Q: What does WC give for rock-salt LuS (Fm-3m) (+0.75% biaxial strain in the (001) plane)?
A: The average DOS within approximately ±0.2 eV of the Fermi level is 0.403 states/eV per atom, the Fermi velocity averaged over the Fermi surface is 9.655 10⁵ m/s, the strain energy E_s is 2.080 meV/atom and the mean in-plane stress (negative in compression) is 2.247 GPa.

Q: What does r2SCAN give for orthorhombic platinum silicide?
A: The average DOS within approximately ±0.2 eV of the Fermi level is 0.208 states/eV per atom.

Task: estimate the r2SCAN result for NiAs-type IrSn ((0001) in-plane biaxial strain of +0.8%).
Answer: average DOS within approximately ±0.2 eV of the Fermi level 0.382 states/eV per atom, Fermi velocity averaged over the Fermi surface 8.213 10⁵ m/s, directionally averaged bare plasma frequency 6.397 eV, ħω_p,ab 6.910 eV, c-axis unscreened plasma energy 5.221 eV and ρ_0λ averaged over transport directions 11.10 10⁻¹⁶ Ω m²

Q: What does LDA give for YGa2 (P6/mmm)?
A: The average DOS within approximately ±0.2 eV of the Fermi level is 0.417 states/eV per atom and the Fermi velocity averaged over the Fermi surface is 6.384 10⁵ m/s.

Task: estimate the PBEsol result for LiCu2Al (Fm-3m).
Answer: average DOS within approximately ±0.2 eV of the Fermi level 0.272 states/eV per atom, Fermi velocity averaged over the Fermi surface 11.06 10⁵ m/s, arithmetic mean of the Voigt and Reuss shear moduli 48.15 GPa, isotropic Young's modulus in the Voigt–Reuss–Hill (VRH) scheme 124.8 GPa, C11 126.8 GPa and C12 89.97 GPa

Q: What does WC give for TaMo2 (I4/mmm, no. 139)?
A: The average DOS within approximately ±0.2 eV of the Fermi level is 0.423 states/eV per atom and the Fermi velocity averaged over the Fermi surface is 8.111 10⁵ m/s.

Task: estimate the PBEsol result for WTaAl2 (P4/mmm, no. 123).
Answer: average DOS within approximately ±0.2 eV of the Fermi level 0.607 states/eV per atom, Fermi velocity averaged over the Fermi surface 4.809 10⁵ m/s, directionally averaged bare plasma frequency 6.390 eV, ħω_p,ab 6.423 eV, c-axis unscreened plasma energy 6.322 eV and ρ_0λ averaged over transport directions 8.238 10⁻¹⁶ Ω m²

Q: What does PW91 give for ZrC2 (P6/mmm, no. 191) (constrained to the ZrB2 lattice)?
A: The average DOS within approximately ±0.2 eV of the Fermi level is 0.327 states/eV per atom and the Fermi velocity averaged over the Fermi surface is 7.897 10⁵ m/s.

Q: What does SCAN give for AlAg (P4/nmm) (on the lattice of TiAg)?
A: The average DOS within approximately ±0.2 eV of the Fermi level is 0.375 states/eV per atom and the Fermi velocity averaged over the Fermi surface is 9.208 10⁵ m/s.

Task: estimate the PBEsol result for AlIn2N2P (I-4m2) (remark: doubtful).
Answer: average DOS within approximately ±0.2 eV of the Fermi level 0.043 states/eV per atom

When unstrained Li (Im-3m) is measured, the plasma energy is 6.4 eV (Drude fit to optical data) and the plasma energy is 6.4 eV (by fitting optical data).
Task: estimate the revPBE+D3(BJ) result for hcp lithium (+1.5% [0001] uniaxial strain).
Answer: average DOS within approximately ±0.2 eV of the Fermi level 0.461 states/eV per atom, Fermi velocity averaged over the Fermi surface 7.733 10⁵ m/s, directionally averaged bare plasma frequency 6.846 eV, ħω_p,ab 6.902 eV, c-axis unscreened plasma energy 6.734 eV and ρ_0λ averaged over transport directions 8.833 10⁻¹⁶ Ω m²

When unstrained Ti (P63/mmc) is measured, the plasma energy is 2.52 eV (Drude fit by eye to infrared optical constants).
Q: What does PBE give for alpha-titanium (-2.4% equibiaxial strain in (0001), other strain components zero)?
A: The average DOS within approximately ±0.2 eV of the Fermi level is 1.058 states/eV per atom, the directionally averaged bare plasma frequency is 3.862 eV, the ħω_p,ab is 3.763 eV, the c-axis unscreened plasma energy is 4.052 eV, the ρ_0λ averaged over transport directions is 11.58 10⁻¹⁶ Ω m² and the in-plane ρ_0 × λ (⊥ c) is 12.94 10⁻¹⁶ Ω m².

Q: What does r2SCAN give for NaTl-type LiGa ((001) in-plane biaxial strain of -3%) (remark: doubtful)?
A: The average DOS within approximately ±0.2 eV of the Fermi level is 0.088 states/eV per atom.

Task: estimate the PBEsol result for TiNi2Al (Fm-3m).
Answer: average DOS within approximately ±0.2 eV of the Fermi level 0.855 states/eV per atom, Fermi velocity averaged over the Fermi surface 3.083 10⁵ m/s, directionally averaged bare plasma frequency 4.265 eV and ρ_0λ averaged over transport directions 8.879 10⁻¹⁶ Ω m²

Q: What does PBEsol give for WC-type tantalum nitride (+4.5% [0001] uniaxial strain)?
A: The average DOS within approximately ±0.2 eV of the Fermi level is 0.033 states/eV per atom, the strain energy E_s is 49.64 meV/atom and the σ_uniaxial (tensile > 0) is 32.40 GPa.

Experiment gives ZrN (Fm-3m) a plasma energy of 8.08 eV (film, Drude-Lorentz fit to a published dielectric function).
Q: What does LDA give for rock-salt zirconium nitride (Fm-3m, no. 225)?
A: The average DOS within approximately ±0.2 eV of the Fermi level is 0.321 states/eV per atom, the Fermi velocity averaged over the Fermi surface is 10.51 10⁵ m/s, the directionally averaged bare plasma frequency is 9.023 eV and the ρ_0λ averaged over transport directions is 6.475 10⁻¹⁶ Ω m².

Task: estimate the PBEsol result for LaAl2Ga2 (P-3m1, no. 164).
Answer: average DOS within approximately ±0.2 eV of the Fermi level 0.488 states/eV per atom, directionally averaged bare plasma frequency 4.491 eV, ħω_p,ab 4.369 eV, c-axis unscreened plasma energy 4.724 eV, ρ_0λ averaged over transport directions 14.87 10⁻¹⁶ Ω m² and in-plane ρ_0 × λ (⊥ c) 15.30 10⁻¹⁶ Ω m²

Q: What does PBEsol give for PtNiAl3 (P3m1, no. 156)?
A: The average DOS within approximately ±0.2 eV of the Fermi level is 0.207 states/eV per atom, the arithmetic mean of the Voigt and Reuss shear moduli is 81.54 GPa, the isotropic Young's modulus in the Voigt–Reuss–Hill (VRH) scheme is 207.3 GPa, the C11 is 245.3 GPa, the C12 is 103.1 GPa and the C13 is 88.22 GPa.

Q: What does r2SCAN give for β-lithium aluminide (Fd-3m, no. 227) (-1.5% [111] uniaxial strain)?
A: The average DOS within approximately ±0.2 eV of the Fermi level is 0.133 states/eV per atom, the directionally averaged bare plasma frequency is 2.591 eV, the c-axis unscreened plasma energy is 2.318 eV, the ρ_0λ averaged over transport directions is 43.95 10⁻¹⁶ Ω m², the in-plane ρ_0 × λ (⊥ c) is 38.66 10⁻¹⁶ Ω m² and the ρλ figure of merit for c-axis transport is 60.49 10⁻¹⁶ Ω m².

Task: estimate the r²SCAN+D3(BJ) result for CaGaC (P4/nmm, no. 129).
Answer: average DOS within approximately ±0.2 eV of the Fermi level 0.754 states/eV per atom

Task: estimate the r2SCAN result for RhCuAl2 (P4/mmm).
Answer: average DOS within approximately ±0.2 eV of the Fermi level 0.279 states/eV per atom, Fermi velocity averaged over the Fermi surface 7.431 10⁵ m/s, directionally averaged bare plasma frequency 6.115 eV, ħω_p,ab 5.527 eV, c-axis unscreened plasma energy 7.147 eV and ρ_0λ averaged over transport directions 11.58 10⁻¹⁶ Ω m²

Q: What does LDA give for TiHfCO (P4/mmm, no. 123) (constrained to the TiHfCN lattice)?
A: The average DOS within approximately ±0.2 eV of the Fermi level is 0.386 states/eV per atom and the Fermi velocity averaged over the Fermi surface is 6.333 10⁵ m/s.

When unstrained NbC (Fm-3m) is measured, the Young's modulus is 429 GPa (polycrystal, 300 K, nanoindentation). When unstrained NbC (cubic, Fm-3m) is measured, the shear modulus is 200 GPa (293 K).
Q: What does LDA give for NbC (P-6m2) (on the lattice of NbN)?
A: The average DOS within approximately ±0.2 eV of the Fermi level is 0.704 states/eV per atom, the Fermi velocity averaged over the Fermi surface is 4.186 10⁵ m/s, the arithmetic mean of the Voigt and Reuss shear moduli is 133.2 GPa, the isotropic Young's modulus in the Voigt–Reuss–Hill (VRH) scheme is 357.4 GPa, the C11 is 605.9 GPa and the C12 is 270.5 GPa.

Task: estimate the PBEsol result for Al2PAs (R-3m, no. 166).
Answer: average DOS within approximately ±0.2 eV of the Fermi level 0.315 states/eV per atom, Fermi velocity averaged over the Fermi surface 7.184 10⁵ m/s, arithmetic mean of the Voigt and Reuss shear moduli 48.85 GPa, isotropic Young's modulus in the Voigt–Reuss–Hill (VRH) scheme 125.7 GPa, C11 161.0 GPa and C12 63.89 GPa

Task: estimate the PBE result for TiMoN (P3m1, no. 156).
Answer: average DOS within approximately ±0.2 eV of the Fermi level 0.425 states/eV per atom and Fermi velocity averaged over the Fermi surface 4.727 10⁵ m/s

Task: estimate the PBEsol result for nickel carbide (P6322, no. 182) (constrained to the Ni3N lattice).
Answer: average DOS within approximately ±0.2 eV of the Fermi level 0.647 states/eV per atom

Q: What does PBEsol give for TaTiMo2 (P2/m, no. 10)?
A: The average DOS within approximately ±0.2 eV of the Fermi level is 1.134 states/eV per atom, the Fermi velocity averaged over the Fermi surface is 3.993 10⁵ m/s, the arithmetic mean of the Voigt and Reuss shear moduli is 62.73 GPa, the isotropic Young's modulus in the Voigt–Reuss–Hill (VRH) scheme is 171.4 GPa, the directionally averaged bare plasma frequency is 6.867 eV and the ρ_0λ averaged over transport directions is 5.485 10⁻¹⁶ Ω m².

Task: estimate the WC result for AlB2-type scandium diboride (P6/mmm, no. 191) (strained +3% in shear between [11-20] and [0001]).
Answer: average DOS within approximately ±0.2 eV of the Fermi level 0.305 states/eV per atom, Fermi velocity averaged over the Fermi surface 6.050 10⁵ m/s, strain energy E_s 5.197 meV/atom and shearing stress 5.579 GPa

Task: estimate the revPBE result for CoAgAl3 (P3m1, no. 156).
Answer: average DOS within approximately ±0.2 eV of the Fermi level 0.266 states/eV per atom

Q: What does PBE give for WRuN (R3m, no. 160)?
A: The average DOS within approximately ±0.2 eV of the Fermi level is 0.530 states/eV per atom and the Fermi velocity averaged over the Fermi surface is 3.213 10⁵ m/s.

Task: estimate the PBEsol result for A15 V3Sn (Pm-3n).
Answer: average DOS within approximately ±0.2 eV of the Fermi level 1.447 states/eV per atom

Q: What does LDA give for CsCl-type RhIn (Pm-3m)?
A: The average DOS within approximately ±0.2 eV of the Fermi level is 0.559 states/eV per atom and the Fermi velocity averaged over the Fermi surface is 4.077 10⁵ m/s.